Calculations on monoclinic Cr1 H1 O2 [Pm] (-1.2% [001] uniaxial strain) with RPBE yield a largest spin moment on one atom of 2.735 μB.
Calculations on hexagonal Mg3 Se1 Te2 [P6_3mc] with PBE yield an elastic constant C13 of 25.43 GPa, an elastic constant C33 of 59.34 GPa and an elastic constant C44 of 11.46 GPa.
With RPBE, we obtain for MgCu2-type ZrFe2 (remark: doubtful: it includes the strain energy of another functional's geometry) an energy of formation of -0.24 eV per atom. Experiment gives it a formation enthalpy of -75 kJ/mol.
With GFN1-xTB (tight binding), we obtain for wurtzite Si0.5Ge0.5 [P6_3mc] (-2.25% [1-100] uniaxial strain) (remark: without LO-TO splitting) a top optical phonon of 345 cm⁻¹. Experiment gives Si0.5Ge0.5 (diamond-type random alloy, Fd-3m) a highest zone-centre phonon of 490 cm⁻¹ (film, 300 K, Raman scattering).
Calculations on tetragonal Ag2 Ge1 Mn1 Se4 [I-42m] (lattice parameters set to Ag2MnGeTe4 values) with PBEsol yield a net moment of 0.62 μB per atom.
With PBEsol, we obtain for trigonal ordered ZnS0.5Se0.5 [P3m1] a hole mass (harmonic mean over directions) of 0.360 m_e.
With PBEsol, we obtain for FeCo3PtNi3 [P-4m2] (+1.6% uniaxial strain along [001], other dimensions held) a net moment of 1.24 μB per atom.
With PBE, we obtain for tetragonal Nb2 Se5 [I4/mmm] (at 4 GPa) a density of states within about 0.2 eV of the Fermi level of 0.478 states/eV per atom.
With PBE+U, we obtain for Sr4LaMn5O13 [Pm] a lattice constant a of 8.793 Å, a lattice constant b of 3.882 Å, a lattice constant c of 8.830 Å and a β of the conventional cell of 90.20 °.
Calculations on NiAs-type NiS ((0001) biaxial strain, ε = +3.6%) with PBE yield a volume of 13.9 Å³ per atom. Measurements on unstrained NiS (P63/mmc) find a volume of 13.71 Å³/atom (300 K, diffraction).
Calculations on trigonal C1 N1 Nb2 [P-3m1] (P-3m1 atomic arrangement with 25% mixed pairs) with PET-OMat-S (machine-learned potential) yield an energy relative to the P-3m1 order with 8% unlike pairs of -16.82 meV/atom.
Calculations on rhombohedral Mg2 S4 Se1 Zn3 [R3m] ((0001) biaxial strain, ε = +3%) with PET-MAD-S 1.6 (machine-learned potential) yield an energy relative to the unstrained cell of 14.09 meV/atom and a mean in-plane stress, positive in tension of 3.375 GPa.
With PBEsol, we obtain for trigonal ordered Sn0.25Si0.75 [P3m1] (+0.8% [11-20] uniaxial strain) a calculated band gap of 0.00 eV.
With GW (G0W0@PBE), we obtain for BCT-ZnO a calculated band gap of 1.92 eV. Experimentally, ZnO (phase not stated) has a band gap of 3.37 eV (intrinsic ZnO).
With PBEsol, we obtain for B2 CoFe [Pm-3m] ((001) biaxial strain, ε = +2%) a density of states within about 0.2 eV of the Fermi level of 0.717 states/eV per atom, a mean Fermi velocity of 3.810 10⁵ m/s, a spin polarisation near the Fermi level of -56.01 %, a largest spin moment on one atom of 2.750 μB, an energy relative to the unstrained cell of 7.826 meV/atom and a mean in-plane stress, positive in tension of 5.892 GPa. Experiment gives unstrained CoFe (Pm-3m) an ordered moment of 2.9 μB (for Fe, ordered alloy, neutron diffraction and magnetometer).
With HSE03, we obtain for monoclinic Hf1 O8 Ti1 V2 [Pm] ((010) biaxial strain, ε = +2.4%) a largest spin moment on one atom of 0.984 μB.